Calculated properties

Compound; Symmetry; Case; Method; Remark; Result; measured
Ag₄TiTe₄; I-42m; titanium-site hafnium (HfTi), 1/4 substitution; PBEsol; -; "calculated largest energy gap near the Fermi level 1.059 eV; calculated HOMO-LUMO energy gap ΔEHL 1.059 eV"; -
V₅O₁₂; P1; neutral oxygen vacancy (Vac_O) (site 8 of 12), 34 atoms per supercell; HSE06; -; "calculated largest energy gap near the Fermi level 2.071 eV; calculated HOMO-LUMO energy gap ΔEHL 2.071 eV; net μ_spin per cell 4 Bohr magnetons; highest spin magnetic moment among all atomic sites 0.798 Bohr magnetons"; -
PdSeO₃; -; two-dimensional crystal; HSE06; doubtful: it relaxed to a cell whose proportions differ from the given one's by over 8%; "calculated largest energy gap near the Fermi level 2.723 eV; calculated HOMO-LUMO energy gap ΔEHL 2.723 eV"; -
GdH₂O₂Cl; P2₁/m; neutral hydrogen vacancy (VH) (site 2 of 2), 24 atoms per supercell; HSE06; -; "calculated largest energy gap near the Fermi level 3.777 eV; calculated HOMO-LUMO energy gap ΔEHL 2.386 eV; net μ_spin per cell 29 Bohr magnetons; highest spin magnetic moment among all atomic sites 6.851 Bohr magnetons"; -
Ra₂AsI; R-3m; -; B3LYP; -; "calculated largest energy gap near the Fermi level 2.240 eV; calculated HOMO-LUMO energy gap ΔEHL 2.240 eV"; -
Tl₂MoO₄; C2; molybdenum-site tungsten (WMo), 1/4 substitution; HISS; -; "calculated largest energy gap near the Fermi level 4.708 eV; calculated HOMO-LUMO energy gap ΔEHL 4.708 eV"; -
KMgCl₃; P4/mbm; neutral chlorine vacancy (VCl) (4-fold site), 40 atoms per supercell; HSE06; -; "calculated largest energy gap near the Fermi level 4.154 eV; calculated HOMO-LUMO energy gap ΔEHL 1.139 eV; net μ_spin per cell 1 Bohr magnetons; highest spin magnetic moment among all atomic sites 0.063 Bohr magnetons"; -
trigonal Cs₃Bi₂Br₉; -; bromine-site sulfur (SBr) (next to 2 Bi), 1/18 substitution; WC; -; "calculated largest energy gap near the Fermi level 2.035 eV; calculated HOMO-LUMO energy gap ΔEHL 0.000 eV"; undoped Cs3Bi2Br9 (P-3m1): optical gap = 2.62 eV (powder, absorption edge)
AgBi₂O₃F; P2₁/m; silver-site lead (PbAg), 1/4 substitution; PBEsol; -; "calculated largest energy gap near the Fermi level 1.446 eV; calculated HOMO-LUMO energy gap ΔEHL 0.000 eV"; -
Zr3GeO8; I-42m; Ga substituting for Zr (4-fold site), 1 in 12; HSE06; -; "calculated largest energy gap near the Fermi level 5.524 eV; calculated HOMO-LUMO energy gap ΔEHL 0.000 eV; net μ_spin per cell 1 Bohr magnetons; highest spin magnetic moment among all atomic sites 0.113 Bohr magnetons"; -
KTlO2; R-3m; S substituting for O, 1 in 26; DD-r²SCANH; -; "calculated largest energy gap near the Fermi level 2.763 eV; calculated HOMO-LUMO energy gap ΔEHL 2.763 eV"; -
hexagonal perovskite BaNiO₃; -; -; HSE06; -; "calculated largest energy gap near the Fermi level 3.139 eV; calculated HOMO-LUMO energy gap ΔEHL 3.139 eV"; -
Ag2HgSnS4; Pmn21; Bi substituting for Sn, 1 in 4; HSE06; -; "calculated largest energy gap near the Fermi level 0.512 eV; calculated HOMO-LUMO energy gap ΔEHL 0.356 eV; net μ_spin per cell 1 Bohr magnetons; highest spin magnetic moment among all atomic sites 0.190 Bohr magnetons"; undoped Ag2HgSnS4 (wurtzite-stannite, Pmn21): band gap = 1.32 eV
wolframite-type ZnMoO₄; -; oxygen-site selenium (SeO) (3-fold site), 1/32 substitution; HSE06; -; "calculated largest energy gap near the Fermi level 1.992 eV; calculated HOMO-LUMO energy gap ΔEHL 1.992 eV"; undoped ZnMoO4 (wolframite, P2/c): band gap = 3.22 eV
Cs₄AuBr₃; Cmmm; neutral gold on the bromine site (AuBr) (site 2 of 2), 32 atoms per supercell; r2SCAN; -; "calculated largest energy gap near the Fermi level 3.612 eV; calculated HOMO-LUMO energy gap ΔEHL 3.612 eV"; -
Hg₂ZnS₃; C2; -; HSE06; -; "calculated largest energy gap near the Fermi level 2.500 eV; calculated HOMO-LUMO energy gap ΔEHL 2.500 eV"; -
YBiO₂I₂; -; iodine-site tellurium (TeI) (next to 1 Bi, 4 I, 4 O and 4 Y) in a sheet, 1/8 substitution; HISS; doubtful: the run may have ended in a false, metastable or unconverged electronic or spin state; "calculated largest energy gap near the Fermi level 1.915 eV; calculated HOMO-LUMO energy gap ΔEHL 0.000 eV"; -
Ga₂AlBAs₄; Cm; arsenic-site sulfur (SAs) (site 1 of 4), 1/36 substitution; HSE06; -; "calculated largest energy gap near the Fermi level 1.272 eV; calculated HOMO-LUMO energy gap ΔEHL 0.000 eV"; -
brownmillerite Ca₂Al₂O₅; -; oxygen-site phosphorus (PO) (site 3 of 3), 1/20 substitution; r2SCAN; -; "calculated largest energy gap near the Fermi level 2.612 eV; calculated HOMO-LUMO energy gap ΔEHL 0.984 eV"; -
layered LiNbO₂; -; lithium-site indium (InLi), 1/8 substitution; r²SCAN0; -; "calculated largest energy gap near the Fermi level 2.571 eV; calculated HOMO-LUMO energy gap ΔEHL 2.571 eV"; -
InAl₃As₄; P-4m2; arsenic-site germanium (GeAs) (site 1 of 5), x_Ge = 3.12%; HISS; -; "calculated largest energy gap near the Fermi level 1.116 eV; calculated HOMO-LUMO energy gap ΔEHL 0.000 eV; highest spin magnetic moment among all atomic sites 0.266 Bohr magnetons"; -
Y₃VO₇; C222₁; neutral oxygen vacancy (Vac_O) (site 1 of 5), 44 atoms per supercell; PBEsol; doubtful; calculated largest energy gap near the Fermi level 1.817 eV; -
roquesite (CuInS₂); -; -; HSE06; -; "calculated largest energy gap near the Fermi level 1.211 eV; calculated HOMO-LUMO energy gap ΔEHL 1.211 eV"; band gap = 1.53 eV (bulk)
Ge₄Si₃; I-4m2; -; AM05; -; "calculated largest energy gap near the Fermi level 0.364 eV; calculated HOMO-LUMO energy gap ΔEHL 0.364 eV"; -